Simulation summary

We ran GGA-PBEsol on W3IrPt2 (#123) and found that its volume per atom is 15.0 A^3/atom.

Measurements on RuTe2 (Pa-3) find a volume of 21.75 Å³/atom (diffraction). We ran r²SCAN on cubic RuTe2 and found that its volume per atom is 22.3 A^3/atom.

When Cu3Si (P63/mmc) is calculated with DFT-LDA, the volume per atom is 11.3 A^3/atom.

We ran r²SCAN on NiRh5 (P-6m2) and found that its volume per atom is 13.4 A^3/atom.

We ran PET-OMAD-S (machine-learned potential) on Ge6Se5Te (C2/m) and found that its volume per atom is 22.2 A^3/atom.

When MgPbSe2 (#31) is calculated with HSE, the volume per atom is 27.4 A^3/atom.

Experiment gives unstrained GeO2 (P42/mnm) a volume of 9.23 Å³/atom (diffraction). We ran r²SCAN on rutile GeO2 (ε_[110] = +2.4%, uniaxial) and found that its volume per atom is 9.5 A^3/atom.

We ran r²SCAN on Au4Pb4Bi3Sb (#215) and found that its volume per atom is 28.3 A^3/atom.